{"formula": "Hg3Re2O8", "sg": "C2/m", "case": "no spin", "xc": "r2SCAN+rVV10", "D_calc [g/cm³]": 7.52, "E_coh per atom [eV atom⁻¹]": 4.41}
{"formula": "CaSnO2(OH)2", "sg": "Fdd2", "xc": "r2SCAN+rVV10", "formation energy from the elements [eV atom⁻¹]": -2.02}
{"formula": "TlOCl", "sg": "R-3m", "xc": "r²SCAN", "D_calc [g/cm³]": 7.23, "energy above the lowest-energy combination of other phases [meV/atom]": 18, "E_coh per atom [eV atom⁻¹]": 2.89}
{"formula": "LiPt", "sg": "P-6m2", "xc": "GGA-PBE", "shear modulus μ [GPa]": 51, "tensile modulus [GPa]": 134}
{"formula": "kieserite-type FeSO4·H2O", "case": "element: Fe", "xc": "PET-OMat, harmonic (on a structure that the potential relaxed and DFT didn't)", "MLIP-predicted lowest ω_opt(Γ) (< 0 if imaginary) [cm-1]": 64, "highest zone-centre mode wavenumber from an ML force field neglecting LO/TO splitting [cm-1]": 3230, "lowest phonon frequency at cell-doubling wavevectors from a machine-learning potential (negative if imaginary) [cm-1]": 55, "frequency of the most unstable phonon mode with a machine-learned interatomic potential (negative, or 0 if all modes are stable) [cm-1]": 0, "maximum phonon frequency (machine-learning potential) [cm-1]": 3272, "mean phonon frequency ⟨ω⟩ (MLIP) [cm-1]": 723, "observed": "highest zone-centre phonon 3391 cm⁻¹ (powder, 295 K, FTIR transmission in KBr)"}
{"formula": "Sr8Fe2As2S7", "sg": "C2/m", "xc": "r2SCAN+rVV10", "magnetization M [μB per atom]": 0.00}
{"formula": "YAgSe2", "sg": "I41md", "xc": "HSEsol", "V/N [Å³ per atom]": 23.9}
{"formula": "Na2SiB3", "sg": "R-3m", "xc": "GGA-PBE", "D_calc [g/cm³]": 1.98, "energy above the lowest-energy combination of other phases [meV/atom]": 56, "E_coh per atom [eV atom⁻¹]": 4.27}
{"formula": "PbSb2O6-type calcium metaantimonate", "sg": "P-31m", "xc": "GGA-PBE", "formation energy from the elements [eV atom⁻¹]": -1.85}
{"formula": "LaCu3O4", "sg": "Pm-3n", "xc": "r²SCAN", "max. atomic moment [μ_B]": 0.33, "saturation magnetisation μ_0M_s [T]": 0.00, "modulus of the electron spin polarization P(E_F) [%]": 0.0, "energy change from FM to the most stable non-FM ordering [meV per magnetic atom]": -10}
{"formula": "Pr2Co9B6", "sg": "R-3m", "xc": "GGA-PBE", "formation energy from the elements [eV atom⁻¹]": -0.32}
{"formula": "Na2MnFeO4", "sg": "P2/m", "xc": "r2SCAN+U", "magnetization M [μB per atom]": 0.00}
{"formula": "LaAuSe2", "sg": "P2/c", "xc": "GGA-PBEsol", "formation energy from the elements [eV atom⁻¹]": -1.16}
{"formula": "K2MnO3", "sg": "Cmcm", "xc": "r2SCAN+U", "V/N [Å³ per atom]": 15.2}
{"formula": "RbSbSe2", "sg": "C2/c", "xc": "r2SCAN+rVV10", "formation energy from the elements [eV atom⁻¹]": -0.80}
{"formula": "SrBiMnFeO6", "sg": "R3", "xc": "r2SCAN+U", "max. atomic moment [μ_B]": 3.88, "saturation magnetisation μ_0M_s [T]": 0.79, "energy change from FM to the most stable non-FM ordering [meV per magnetic atom]": 7}
{"formula": "NaAu3Si2", "sg": "P6/mmm", "xc": "GGA-PBE", "formation energy from the elements [eV atom⁻¹]": -0.07}
{"formula": "Li4Mg2Os2O9", "sg": "C2/m", "xc": "r²SCAN", "D_calc [g/cm³]": 6.10, "energy above the lowest-energy combination of other phases [meV/atom]": 24, "E_coh per atom [eV atom⁻¹]": 5.00}
{"formula": "Fe6Ge5", "sg": "C2/m", "xc": "r²SCAN", "magnetization M [μB per atom]": 1.15}
{"formula": "K4IrO3Te", "sg": "P42/mmc", "xc": "r²SCAN", "V/N [Å³ per atom]": 32.3}
{"formula": "Pr2O2Se (praseodymium oxyselenide)", "sg": "P-3m1", "xc": "r²SCAN", "D_calc [g/cm³]": 6.49, "energy above the lowest-energy combination of other phases [meV/atom]": -121, "observed": "density 6.65 g/cm³ (hexagonal)"}
{"formula": "Re5Os3Pd4", "sg": "P3m1", "case": "no spin", "xc": "r²SCAN", "V/N [Å³ per atom]": 14.6}
{"formula": "Ca2As", "sg": "I4/mmm", "case": "start: HSE06", "xc": "G0W0 from HSE06", "minimum direct G0W0 band gap (HSE06 starting point) [eV]": 0.90, "G0W0 offset of the lowest direct gap above the band gap (HSE06 starting point) [eV]": 0.05}
{"formula": "KTa(PO4)2", "sg": "C2/m", "xc": "r²SCAN", "V/N [Å³ per atom]": 15.0}